W₂₃Sn₃Bi₃ (space group #28); r2SCAN+rVV10; atomic volume: 18.7 A^3/atom
CdIn₄As₄S (space group #160); r2SCAN+rVV10; net magnetization: 0.00 μB/atom
(110)-oriented Sc₂HfO₅ surface (space group #36), against: GaAs; band alignment (HSE06, as a correction to r2SCAN); barrier height for electron injection from GaAs (HSE06): 3.15 eV; valence-band discontinuity ΔE_v seen by holes from GaAs (HSE06 hybrid functional): 1.99 eV; limiting energy barrier from GaAs at the lowest-energy facet with the HSE06 hybrid functional: 1.99 eV
NaGdTi₁₆Ge₁₄O₄₈ (space group #1); r2SCAN+U+rVV10; mass per unit volume: 4.25 g/cm³; formation energy with respect to competing phases: 129 meV per atom
SbAsS₃ (space group #62); r2SCAN+rVV10; mass per unit volume: 4.11 g/cm³; formation energy with respect to competing phases: 36 meV per atom; cohesive energy (E_coh): 3.23 eV/atom; vs measured: SbAsS3 (getchellite, P21/c): density = 4.02 g/cm³ (from X-ray cell)
Ca₂Sc₃Ge₄ (space group #62); DFT-r2SCAN; bulk modulus: 72 GPa
(NH₄)₃CsSn₄Cl₁₂ (space group #197); r2SCAN+rVV10; net magnetization: 0.00 μB/atom
thorium oxyfluoride (space group #165); DFT-HSE06; calculated direct band gap: 7.18 eV
LaNd₂TaO₇ (space group #62); DFT-HSE06 (remark: 4f levels left out); calculated E_g: 5.18 eV
Cs2S2 (space group Pbam); r2SCAN+rVV10; atomic volume: 33.7 A^3/atom; vs measured: Cs2S2 (Immm): volume = 43.97 Å³/atom (diffraction)
Y₂CTe (space group #194); r2SCAN+rVV10; heat of formation: -1.12 eV/atom
Nd2Ni8B2H (space group Cmm2); DFT-r2SCAN; atomic volume: 11.8 A^3/atom